When alpha-SeSn is calculated with rVV10, the lattice parameter a is 11.92 Å, the lattice parameter b is 4.257 Å and the unit cell dimension c is 4.548 Å. When SeSn (Pnma) is measured, a = 11.501, b = 4.153, c = 4.445 Å (orthorhombic Pnma layered, 295 K, earlier experimental crystal structure, on the paper's own axes). When hexagonal Ca7Sr in P-6m2, no. 187 is calculated with PBEsol, the bulk elastic modulus is 17 GPa. We ran MACE-MPA-0 (machine-learned potential) on phosphorus-site carbon (C(P)) in trigonal As2In6P3Sb in P31m, no. 157 (1 of 9 replaced) and found that its ΔE_sub is 2.82 eV. We ran PBE on the (110) surface of B2 AuMg (slab thickness = 11.5 Å) (remark: doubtful: it includes the strain energy of another functional's geometry) and found that its surface energy σ is 0.78 J/m². We ran r2SCAN on YPt2Si2 in P4/nmm and found that its lattice parameter a is 4.174 Å and its unit cell dimension c is 9.846 Å. When a sheet of Ti4N4Cl3Br in Fmm2 (2 layers) is calculated with PBE+D3(BJ) (remark: doubtful), the ionisation energy is 6.52 eV. We ran PBEsol on neutral silicon on the titanium site (Si(Ti)) in tetragonal CoSi2TiZr in I-4m2, no. 119 (25-site supercell) and found that its density of electronic states g(E) within roughly 0.4 eV on either side of the Fermi level is 0.795 states/eV per atom, its spin polarization near the Fermi level is 12.80 %, its total magnetic moment per cell is 4.795 μB and its largest single-site spin moment (m_max) is 0.729 μB. We ran PBEsol on a neutral Ti vacancy (next to 4 C and 2 N) in Ti4CN3 in P4/mmm (32-atom cell, from the pure elements) and found that its E_form is 6.16 eV. When the (11-20) surface of SnC in P3m1 (3.6 Å film) is calculated with PBE, the ionisation energy is 4.05 eV. We ran PBEsol on the (100) surface of orthorhombic O4SnW in Cmmm, no. 65 (slab thickness = 3.4 Å) and found that its work function φ is 7.05 eV. When orthorhombic O4SnTi in Cmmm, no. 65 is calculated with PBE (remark: doubtful: it includes the strain energy of another functional's geometry), the formation energy per atom is -2.30 eV per atom. When the (100) surface of orthorhombic As2Ga3N in Imm2, no. 44 (slab thickness = 7.5 Å) is calculated with r²SCAN+D4, the electron affinity (EA) is 3.82 eV.